Simulation summary

Crystal; Symmetry; Case; Functional; Remark; Result; measured
orthorhombic WMo3Se8; Imm2, orthorhombic; -; PBE+D3(BJ); doubtful; effective mass of electrons 0.51 m0; -
orthorhombic Ba2ZrTiO6; Amm2, orthorhombic; +1% biaxial strain in the (100) plane; RPBE; -; calculated smallest valence-to-conduction band gap at the same k-point 3.304 eV; -
tetragonal Sr2CaTi3O9; P4/mmm, tetragonal; at 6 GPa; PET-MAD-S 1.6 (machine-learned potential); -; mean atomic volume 11.4 Å^3/atom; -
stishovite (SiO2); P4_2/mnm, tetragonal; -; HSE06@PBE; -; calculated energy gap 7.51 eV; optical gap 8.75 eV (single crystal, 290 K, optical absorption threshold)